{"formula": "SrCuSF", "sg": "P4/nmm", "case": "-1.2% [001] uniaxial strain", "xc": "PBEsol", "calculated band gap [eV]": 1.7, "experimental value": "unstrained SrCuSF (P4/nmm): band gap = 3.1 eV"}
{"formula": "C2H4N4", "sg": "P2_1/c", "xc": "HSE06+D3(BJ)", "calculated band gap [eV]": 6.1}
{"formula": "YAl5As5Se", "sg": "P1", "xc": "PBEsol", "calculated band gap [eV]": 0.0}
{"formula": "VRh3", "sg": "Pm-3m", "case": "+0.8% (001) biaxial strain", "xc": "vdW-DF-C09", "calculated band gap [eV]": 0.0}
{"formula": "Ti6Si2BC", "sg": "C2/m", "case": "-1% (001) biaxial strain", "xc": "PBEsol", "calculated band gap [eV]": 0.0}
{"formula": "Hf3Ti3CoSb2", "sg": "P-62m", "xc": "LDA", "calculated band gap [eV]": 0.0}
{"formula": "C5H5Br2N", "sg": "Pca2_1", "xc": "DD-RSH-CAM", "calculated band gap [eV]": 5.2}
{"formula": "Zr5WZn2", "sg": "I4/mmm", "case": "-3% (110) biaxial strain", "xc": "HSE06", "calculated band gap [eV]": 0.0}
{"formula": "C10H8N6", "sg": "P21/c", "case": "+3.38% shear strain between [100] and [010]", "xc": "r2SCAN+D4", "calculated band gap [eV]": 3.1}
{"formula": "Nb4VCo5", "sg": "P4/mmm", "case": "same cell size and shape as Nb4VRh5", "xc": "PBEsol", "calculated band gap [eV]": 0.0}
{"formula": "Mn3Sn", "sg": "Fm-3m", "xc": "HSE06", "remark": "not the ground state", "calculated band gap [eV]": 0.0, "experimental value": "Mn3Sn (P63/mmc): band gap = 0 eV (a metal, no gap)"}
{"formula": "Au5In", "sg": "P2/m", "xc": "HSE06", "calculated band gap [eV]": 0.0}